Crystal  Symmetry  Case  experiment  Functional  Remark  Result
ordered InAs<sub>0.25</sub>Sb<sub>0.75</sub>  I-42m, No. 121  -  -  hybrid DFT (HSE06)  -  formation energy -0.25 eV/atom
C<sub>4</sub>H<sub>11</sub>NO<sub>2</sub>  P2<sub>1</sub>/c, No. 14  at 4.5 GPa  -  rVV10  without LO-TO splitting  highest zone-center phonon frequency 3363 cm-1
samarium chromium molybdenum oxide Sm<sub>2</sub>CrMoO<sub>8</sub>  I-4m2, No. 119  +1.5% uniaxial strain along [001]  -  DFT-PBEsol  -  mean transverse strain -0.417 %
potassium gold bromide K<sub>3</sub>Au<sub>2</sub>Br<sub>5</sub>  I4/mmm, No. 139  -  -  MS0  doubtful: the gap is so narrow that the bands may be crossed or inverted  calculated smallest direct gap 1.267 eV
ordered In<sub>0.5</sub>Ga<sub>0.5</sub>P<sub>0.75</sub>As<sub>0.25</sub>  Pm, No. 6  +1.5% biaxial strain in the (001) plane  -  DFT (r2SCAN)  -  longest distance from P to its first shell of neighbours 2.564 Å; strain normal to the (001) plane -0.732 %
LaPtSn2Si  I4mm  -  -  DFT (r2SCAN)  -  elastic constant C33 143.1 GPa; elastic constant C44 42.50 GPa; Poisson's ratio (Hill average) 0.338; longitudinal speed of sound in a polycrystal 3.982 km/s; transverse speed of sound in a polycrystal 1.972 km/s; elastic Debye temperature 231.8 K
Au2CoGeS4  Pmn21  -  -  PET-OMat-S (machine-learned potential)  not the ground state; doubtful: it relaxed to a cell whose proportions differ from the given one's by over 8%  formation energy -0.12 eV/atom
IrCuZnGa intermetallic  I-4m2, No. 119  -  -  PET-OMat-S (machine-learned potential)  -  shear modulus (Hill average) 52.75 GPa; Young's modulus (Hill average) 142.8 GPa; elastic constant C11 205.0 GPa; elastic constant C12 136.1 GPa; elastic constant C13 145.8 GPa; elastic constant C33 202.7 GPa
ordered NaTlAs<sub>0.75</sub>P<sub>0.25</sub>  P1, No. 1  -  -  PET-OMAD-S (machine-learned potential)  -  lowest optical phonon at the zone centre (negative if imaginary) 22.71 cm⁻¹
NbMn<sub>2</sub>Fe intermetallic  P4/mmm, No. 123  on the lattice of NbRu2Fe  -  hybrid DFT (HSE06)  -  calculated band gap 0.00 eV
monoclinic benzene (C<sub>6</sub>H<sub>6</sub>)  P2<sub>1</sub>/c, No. 14  +1.5% biaxial strain in the (001) plane  -  r2SCAN+D3(BJ)  -  energy relative to the unstrained cell 0.152 meV/atom; mean in-plane stress, positive in tension 0.185 GPa
rock-salt InSb  Fm-3m  at 1 GPa  InSb (F-43m) at ambient pressure: volume 34.12 Å³/atom (diffraction)  rSCAN  -  volume 27.7 Å³/atom